- LaBi3 (Pm-3m): DFT-PBE cell volume per atom 32 Å3/atom
- Y₃VAu₅ intermetallic (R3̄, No. 148): DFT-PBE cell volume per atom 21 Å3/atom
- CrWN₂ (chromium tungsten nitride) (P6̄m2, No. 187), biaxial ε∥ = -0.5%, (0001) plane: DFT-PBEsol cell volume per atom 9 Å3/atom
- Ge2Si (I-4m2), +2% biaxial strain in the (110) plane: DFT (LDA) cell volume per atom 22 Å3/atom
- InGa2P3 (R3), at 4.5 GPa: DFT-PBEsol cell volume per atom 21 Å3/atom
- In₅AlAs₆ (indium aluminum arsenide) (P3m1, No. 156): DFT-PBE cell volume per atom 29 Å3/atom
- MoSTe (R3m), -1.6% biaxial strain in the (0001) plane: rev-vdW-DF2 cell volume per atom 21 Å3/atom
- AlPt2 (I4/mmm): AM05 cell volume per atom 14 Å3/atom
- TiTaO₄ (titanium tantalum oxide) (Cmc2₁, No. 36), at 5 GPa: DFT-PBEsol cell volume per atom 11 Å3/atom
- CaFe₂P₂ (calcium iron phosphide) (I4/mmm, No. 139): DFT-r2SCAN cell volume per atom 14 Å3/atom; vs experiment: volume = 14.84 Å³/atom (diffraction)
- ordered Sn₀.₂₅Ge₀.₅Si₀.₂₅O₂ (C2/m, No. 12): MACE-MPA-0 (machine-learned potential) cell volume per atom 10 Å3/atom
- HfPtSe₄ (hafnium platinum selenide) (P2/m, No. 10): rev-vdW-DF2 cell volume per atom 24 Å3/atom
- MgSnO₂ (magnesium tin oxide) (Imma, No. 74), Imm2 configuration: DFT-PBE cell volume per atom 18 Å3/atom
- BiSb3SeTe5 (R3m), +1.5% uniaxial strain along [1-100]: PET-MAD-S 1.6+D3(BJ) (machine-learned potential) cell volume per atom 32 Å3/atom
- Al₃RhN (aluminum rhodium nitride) (Pm3̄m, No. 221): DFT-r2SCAN cell volume per atom 12 Å3/atom
- Pb₃SSi (P3m1, No. 156), at 2 GPa: DFT-PBEsol cell volume per atom 26 Å3/atom